We ran vdW-DF-cx on Br1 Mg2 P1 (R3m, no. 160) (cell parameters taken from Mg$_2$PI) and found that its elastic tensor component C$_{33}$ is 3.44 GPa, its elastic tensor component C$_{44}$ is 4.17 GPa, its Voigt-Reuss-Hill Poisson ratio ν$_{VRH}$ is 0.243, its speed of sound (longitudinal, polycrystalline) is 3.103 km s⁻¹, its aggregate shear-wave velocity V$_S$ is 1.809 km s⁻¹ and its Debye temperature Θ$_D$ from the average sound velocity is 191.1 K.
In the lab, BP (F-43m) shows a Poisson's ratio of 0.19. In the lab, BP (sphalerite (L.T.), F-43m) shows a microindentation hardness of 37 GPa. When BP (R-3m) is calculated with DFT-PBE, the elastic tensor component C$_{33}$ is 395.2 GPa, the elastic tensor component C$_{44}$ is 141.0 GPa, the Voigt-Reuss-Hill Poisson ratio ν$_{VRH}$ is 0.128, the estimated Vickers hardness (empirical correlation) is 23.86 GPa, the speed of sound (longitudinal, polycrystalline) is 11.22 km s⁻¹ and the aggregate shear-wave velocity V$_S$ is 7.331 km s⁻¹.
We ran DFT-PBEsol on Ge5 Si1 (P$\bar{3}$m1, no. 164) and found that its elastic tensor component C$_{33}$ is 158.9 GPa, its elastic tensor component C$_{44}$ is 47.13 GPa, its Voigt-Reuss-Hill Poisson ratio ν$_{VRH}$ is 0.210, its estimated Vickers hardness (empirical correlation) is 7.917 GPa, its speed of sound (longitudinal, polycrystalline) is 5.419 km s⁻¹ and its aggregate shear-wave velocity V$_S$ is 3.284 km s⁻¹.
When Ga1 P1 (F-43m) is measured, the Poisson's ratio is 0.31 (single crystal). We ran r2SCAN+rVV10 on Ga1 P1 (P$\bar{6}$m2, no. 187) and found that its elastic tensor component C$_{33}$ is 12.65 GPa, its elastic tensor component C$_{44}$ is 9.02 GPa and its Voigt-Reuss-Hill Poisson ratio ν$_{VRH}$ is 0.246.
Experiment gives BN (P63mc) a Knoop hardness of 3400 kgf/mm² (wurtzite), a longitudinal speed of sound of 16000 m/s (wurtzite, orientational average, inelastic X-ray scattering) and a transverse speed of sound of 11450 m/s (wurtzite, orientational average, inelastic X-ray scattering). Experiment gives BN (cubic, F-43m) a Poisson's ratio of 0.15. When wurtzite BN is calculated with DFT-PBEsol, the elastic tensor component C$_{33}$ is 1052 GPa, the elastic tensor component C$_{44}$ is 333.1 GPa, the Voigt-Reuss-Hill Poisson ratio ν$_{VRH}$ is 0.123, the estimated Vickers hardness (empirical correlation) is 58.82 GPa, the speed of sound (longitudinal, polycrystalline) is 16.09 km s⁻¹ and the aggregate shear-wave velocity V$_S$ is 10.55 km s⁻¹.
We ran DFT-PBEsol on Hg1 Mg2 S1 Te2 (P3m1, no. 156) and found that its elastic tensor component C$_{33}$ is 68.28 GPa, its elastic tensor component C$_{44}$ is 10.25 GPa, its Voigt-Reuss-Hill Poisson ratio ν$_{VRH}$ is 0.357, its speed of sound (longitudinal, polycrystalline) is 3.466 km s⁻¹, its aggregate shear-wave velocity V$_S$ is 1.636 km s⁻¹ and its Debye temperature Θ$_D$ from the average sound velocity is 176.3 K.
We ran DFT-PBEsol on Mg1 O3 Sn1 (R32, no. 155) and found that its elastic tensor component C$_{33}$ is 259.8 GPa, its elastic tensor component C$_{44}$ is 79.29 GPa, its Voigt-Reuss-Hill Poisson ratio ν$_{VRH}$ is 0.283, its speed of sound (longitudinal, polycrystalline) is 6.857 km s⁻¹, its aggregate shear-wave velocity V$_S$ is 3.771 km s⁻¹ and its Debye temperature Θ$_D$ from the average sound velocity is 557.5 K.
Measurements on Se (P3221) find a C33 of 74.1 GPa, a C44 of 14.9 GPa (hexagonal, single crystal, 300 K), a Poisson's ratio of 0.27 (from measured elastic constants, ultrasonic), a longitudinal speed of sound of 3350 m/s (293 K) and a Debye temperature of 151.7 K (hexagonal, calorimetric, low-temperature limit, below 4 K). Measurements on Se (amorphous) find a transverse speed of sound of 0.96 km/s (290 K). When trigonal Se (P3$_2$21, no. 154) is calculated with DFT (LDA), the elastic tensor component C$_{33}$ is 116.4 GPa, the elastic tensor component C$_{44}$ is 49.35 GPa, the Voigt-Reuss-Hill Poisson ratio ν$_{VRH}$ is 0.226, the speed of sound (longitudinal, polycrystalline) is 3.605 km s⁻¹, the aggregate shear-wave velocity V$_S$ is 2.146 km s⁻¹ and the Debye temperature Θ$_D$ from the average sound velocity is 248.4 K.